Within SevenNet-l3i5 (machine-learned potential), MnCdTe2 (I-42d) (remark: not the ground state) is found to have an elastic Debye temperature of 155.2 K. Within revPBE, LiZn2 (P6/mmm) is found to have an elastic Debye temperature of 326.9 K. Within PET-OMAD-S+D3(BJ) (machine-learned potential), ordered In0.4Ga0.6P0.6As0.4 (Cm) is found to have an elastic Debye temperature of 307.9 K. Within r²SCAN, CaGe2 (P63mc) is found to have an elastic Debye temperature of 344.2 K. InGaAl2N4 (P-4m2) was studied in r²SCAN, where its elastic Debye temperature equals 638.2 K. ordered Si0.5Sn0.5 (P63/mmc) was studied in GGA-PBEsol, where its elastic Debye temperature equals 254.0 K. Within GGA-PBEsol, wurtzite SiGe (P63mc) is found to have an elastic Debye temperature of 449.0 K. Al3GaIn2N6 (Cm) was studied in MACE-MPA-0 (machine-learned potential), where its elastic Debye temperature equals 588.0 K. CuAu-ordered InGaP2 (P-4m2) was studied in r²SCAN, where its elastic Debye temperature equals 364.1 K. MgCd2ZnS4 (R3m) was studied in GGA-PBEsol, where its elastic Debye temperature equals 262.5 K. When GaN (P63mc) is measured, the Debye temperature is 608 K. Within GGA-PBEsol, GaN is found to have an elastic Debye temperature of 616.3 K. Within MACE-MPA-0+D3(BJ) (machine-learned potential), Al3As2Sb (Pm) is found to have an elastic Debye temperature of 317.5 K. Within GGA-PBE, AlInCdO4 (R3m) is found to have an elastic Debye temperature of 371.6 K. Within GGA-PBEsol, TaZrC2 (R-3m) (on the lattice of TaNbC2) is found to have an elastic Debye temperature of 687.2 K. In the lab, CoAs (orthorhombic MnP-type, Pnma) shows a Debye temperature of 397 K (single crystal, calorimetric, heat capacity). NiAs-type CoAs was studied in SevenNet-l3i5 (machine-learned potential), where its elastic Debye temperature equals 372.8 K. anti-Ruddlesden-Popper Sr4Sb2O was studied in GGA-PBEsol, where its elastic Debye temperature equals 263.4 K. Within GGA-PBE, SnZrBa2O6 (P4/mmm) is found to have an elastic Debye temperature of 497.9 K. SnGeSi4N8 (Pm) was studied in SevenNet-l3i5+D3(BJ) (machine-learned potential), where its elastic Debye temperature equals 620.3 K. Sn3GeSi3 (Cm) was studied in PET-OMAD-S (machine-learned potential), where its elastic Debye temperature equals 268.1 K. Within PET-MAD-S 1.6 (machine-learned potential), GaAl6SbAs6 (Cm) is found to have an elastic Debye temperature of 353.1 K. Sc3LaN4 (Cmmm) was studied in r²SCAN, where its elastic Debye temperature equals 659.9 K. ordered MgS0.75Te0.25 (P3m1) was studied in GGA-PBEsol, where its elastic Debye temperature equals 278.0 K. Pt2AgZn (P4/mmm) was studied in GGA-PBE, where its elastic Debye temperature equals 245.0 K. Measurements on Co (Fm-3m) find a Debye temperature of 410 K (cubic). Co (Fm-3m) was studied in LDA, where its elastic Debye temperature equals 558.5 K. Within PW91, AlIn2P2Sb (I-4m2) is found to have an elastic Debye temperature of 279.5 K. Within GGA-PBE, Eu2STe (P4/mmm) is found to have an elastic Debye temperature of 224.7 K. Sn8AuPd (C222) was studied in GGA-PBEsol, where its elastic Debye temperature equals 181.8 K. In experiments on unstrained TaB2 (P6/mmm), the Debye temperature is 545 K. AlB2-type TaB2 (P6/mmm) (at the lattice parameters of MoB2) was studied in r²SCAN, where its elastic Debye temperature equals 674.9 K. Within GGA-PBE, RuTi (Pm-3m) (at the lattice parameters of ZrRu) is found to have an elastic Debye temperature of 370.4 K. normal spinel Mg2SnO4 (Fd-3m) was studied in PET-OMat-S (machine-learned potential), where its elastic Debye temperature equals 603.7 K. In experiments on MnS (Fm-3m), the Debye temperature is 318 K (diffraction, neutral-atom scattering factors, X-ray Debye-Waller factors). α-MnS (Fm-3m) was studied in WC (remark: not the ground state), where its elastic Debye temperature equals 396.8 K. ZnNi3 (Pm-3m) (at the lattice parameters of Ni3Si) was studied in GGA-PBEsol, where its elastic Debye temperature equals 461.2 K.